## CdZn3Se3Te [Cm], uniaxial strain ∥ [010]: -2.4%
PBE results
remark: doubtful: the gap is so narrow that the bands may be crossed or inverted
calculated band gap: 0.10 eV

## KYCrO3 [Imm2]
BLYP results
remark: not the ground state
net magnetic moment μ: 0.51 μB per atom

## InGaAsSb [Pmm2], +1.5% (001) biaxial strain
PBEsol results
E(ε) − E(0): 2.882 meV per atom
mean in-plane normal stress in the tension-positive convention: 1.098 GPa

## Li3Ni4SnO8 [P-1]
PBE+U results
formation energy: -1.67 eV atom⁻¹

## LaLuTa2O8 [C2], (100)-plane biaxial strain: -3.6%, cell clamped out of plane
PBEsol results
electron effective mass m*: 1.51 m₀

## LiC [Immm], (001)-plane biaxial strain: +2%, cell clamped out of plane
GLLB-SC results
electron effective mass m*: 0.80 m₀

## GeS [R3m], -4.5% biaxial strain in the (0001) plane, other dimensions held
MACE-MPA-0 (machine-learned potential) results
E(ε) − E(0): 34.68 meV per atom
mean in-plane normal stress in the tension-positive convention: -6.301 GPa

## Cd4Hg2STe5 [P3m1], uniaxial strain ∥ [0001]: +1%
LDA results
V/N: 32.2 Å³/atom

## InGaAl2O6 [R3]
PBE results
incompressibility: 195 GPa

## AlBAs2, two-dimensional crystal
PBE results
electron affinity χ: 3.79 eV

## CdPd [Pm-3m]
PBEsol results
formation energy: -0.41 eV atom⁻¹

## B2 AuZn, -2% (001) biaxial strain
AM05 results
V/N: 15.3 Å³/atom
experiment: unstrained AuZn (Pm-3m): volume = 16.23 Å³/atom (diffraction)

## La2CoNbS6 [P4/mmm]
PBEsol results
remark: doubtful
maximum local spin moment: 0.253 Bohr magnetons

## MoS3, sheet, +1.5% uniaxial strain along a shortest lattice vector
PBE results
remark: doubtful: the cells may differ in a second way, such as a distortion that only some of them made, so their differences needn't come from the stated change
electron affinity χ: 5.41 eV

## LiAg2H6 [P321], +1.5% (10-10) biaxial strain
LDA results
average DOS within approximately ±0.2 eV of the Fermi level: 0.110 states/eV per atom
E(ε) − E(0): 1.075 meV per atom
mean in-plane normal stress in the tension-positive convention: 1.366 GPa

## T2-V5B2Si, -2% (001) biaxial strain
PBEsol results
V/N: 10.7 Å³/atom
experiment: unstrained V5B2Si (I4/mcm): volume = 11.38 Å³/atom (diffraction)

## TlI [F-43m]
r²SCAN results
V/N: 61.2 Å³/atom
experiment: TlI (Pm-3m): volume = 36.99 Å³/atom (diffraction)

## Sn2CdZnO4 [P4/mmm]
SevenNet-l3i5 (machine-learned potential) results
incompressibility: 130 GPa

## CsCu2Cl3 [Cmcm], +0.8% (001) biaxial strain
r²SCAN results
longest Cs–neighbour distance in the first coordination sphere: 3.624 Å
lattice strain perpendicular to the (001) planes: -0.641 %

## LiAgCuSe2 [C2/m]
SevenNet-0 (machine-learned potential) results
arithmetic mean of the Voigt and Reuss shear moduli: 14.64 GPa
VRH-averaged elastic modulus E: 39.61 GPa

## zinc-blende BeS [F-43m]
PET-OMAD-S (machine-learned potential) results
incompressibility: 93 GPa
experiment: bulk modulus = 105 GPa

## PbSn3O4, two-dimensional crystal
HSE06@PBE results
remark: doubtful
VBM depth below vacuum: 5.31 eV

## In3PAs2 [Imm2]
PET-MAD-S 1.6 (machine-learned potential) results
V/N: 27.5 Å³/atom

## BaSrZr2O6 [Pm]
PBE results
density: 5.633 g/cc
mean nearest-neighbor separation: 2.225 Å
cell length a: 4.195 Å
unit-cell edge length b: 5.938 Å
lattice parameter c: 5.956 Å
β angle of the conventional unit cell: 90.09 °